At the PBE level, Cs2SnGeBr6 (P4/m, tetragonal) (under biaxial strain of +1.6% in the (100) plane) shows a calculated band gap of 0.3 eV. In the lab, unstrained Cs2SnGeBr6 (alloy, Pm-3m) shows a band gap of 1.9 eV (diffuse reflectance). According to LAK, Hf2Zr3Al (R32, rhombohedral) has a calculated band gap of 0.0 eV. At the r2SCAN level, NiAl5 (C2/m, monoclinic) shows a density of states within about 0.2 eV of the Fermi level of 0.364 states/eV per atom. According to PBE, cubic CsSrBr3 (Pm-3m, cubic) has a bulk modulus of 17 GPa. At the vdW-DF-C09 level, Ti2Co2GeSi (Pmn21, orthorhombic) shows a density of states within about 0.4 eV of the Fermi level of 0.793 states/eV per atom. According to PBE, NbMoN2 (P-3m1) (on the lattice of WMoN2) has a density of states within about 0.2 eV of the Fermi level of 0.395 states/eV per atom and a mean Fermi velocity of 6.097 10⁵ m/s. At the MACE-MPA-0 (machine-learned potential) level, MgZn4O5 (P3m1) (-1% biaxial strain in the (0001) plane) shows a volume of 12 Å³/atom. At the PBE level, BaPd5 (P6/mmm, hexagonal) shows a lowest optical phonon at the zone centre (negative if imaginary) of 58.56 cm⁻¹. At the PBEsol level, TiSi3O8 (Fmm2, orthorhombic) shows a density of 1.858 g/cm³, a mean distance to the nearest neighbour of 1.632 Å, a lattice constant a of 5.392 Å, a lattice constant b of 12.84 Å, a lattice constant c of 13.43 Å and a mean distance from the Ti site to its 4 nearest neighbours of 1.793 Å. At the r2SCAN level, ScInO3 (R3c, rhombohedral) (under biaxial strain of -4.5% in the (0001) plane) shows a volume of 12 Å³/atom. At the PBEsol level, Rb2AgPO4 (P21/m) (at 6 GPa) shows a volume of 15 Å³/atom. According to AM05, Co5Pd (Amm2, orthorhombic) (under biaxial strain of -1.5% in the (001) plane) has a net magnetic moment of 1.4 μB/atom.